Computed values

Task: estimate the r²SCAN+rVV10 result for BaBeB$_2$O$_5$ (space group No. 5) (window: 550 1000).
Answer: frequency of the strongest IR mode between 550 and 1000 cm⁻¹ 738 1/cm, band strength A of the most intense infrared absorption within 550–1000 cm⁻¹ 585 km/mol per formula unit, total IR intensity per unit volume between 550 and 1000 cm⁻¹ 23.02 km/mol per Å³ and frequency of the highest optical mode at q = 0 neglecting LO–TO splitting 1389 1/cm

Task: estimate the HSE06 result for alpha-Mg$_2$GeO$_4$.
Answer: formation energy per atom -2.41 eV/atom

Q: What does HSE06+D3 give for Te$_3$SeO$_8$ (space group No. 4)?
A: The volume per atom is 14.2 Å³/atom.
As measured, Te3SeO8 (P-1) has a volume of 14.64 Å³/atom (diffraction).

Q: What does r2SCAN give for NaLi(NO$_3$)$_2$ (space group No. 14)?
A: The electronic dielectric constant is 2.37, the lowest optic-mode frequency ω$_{opt}$,min is 86 1/cm, the maximum zone-center phonon frequency with LO-TO splitting is 1499 1/cm and the 1/ε$_∞$ − 1/ε_0 is 0.271.

Q: What does r2SCAN give for CaScPd$_2$ (space group No. 123)?
A: The width of the photon-energy range with indefinite permittivity is 0.00 eV, the metric chroma (C*) is 14, the lightness L* is 78, the redness (a*) is 7, the b* component in CIE L*a*b* color space is 13 and the minimum plasma frequency over polarization directions is 5.54 eV.

Q: What does PBEsol with the coupling to phonons give for TlAs (space group R-3m)?
A: The electronic specific heat coefficient γ is 3.95 mJ/(mol K²).

Q: What does r2SCAN give for Li2Al2SiS6 (space group Cc)?
A: The volume per atom is 20.9 Å³/atom.

Task: estimate the a learned potential, harmonic, on a structure that the potential relaxed and DFT didn't result for Cs$_4$(N$_3$)$_3$Br (space group No. 204).
Answer: lowest Γ-point optical phonon frequency from a machine-learned potential (negative if imaginary) 35 1/cm, highest Γ-point phonon frequency without LO-TO splitting (machine-learning potential) 2063 1/cm, lowest cell-doubling zone-boundary phonon frequency (MLIP, imaginary modes shown as negative) 32 1/cm, largest imaginary phonon frequency from a machine-learning potential (given as negative, 0 if none) 0 1/cm, upper limit of the phonon spectrum predicted by an ML potential 2095 1/cm and first moment of the normalised phonon DOS from a machine-learned potential 407 1/cm